{"formula": "trigonal RuIrAgTi intermetallic", "sg": "P3m1", "xc": "r2SCAN meta-GGA", "volume [Å³/atom]": 15.2}
{"formula": "fluorite-type AuGa₂", "experiment": "volume 18.57 Å³/atom (diffraction)", "xc": "vdW-DF-C09", "volume [Å³/atom]": 19.5}
{"formula": "CdHgS2", "sg": "P3m1", "case": "at 2 GPa", "xc": "DFT (PBEsol)", "volume [Å³/atom]": 24.4}
{"formula": "α-Bi", "case": "at 1 GPa", "experiment": "Bi (R-3m) at ambient pressure: volume 35.38 Å³/atom (diffraction)", "xc": "r2SCAN meta-GGA", "volume [Å³/atom]": 35.4}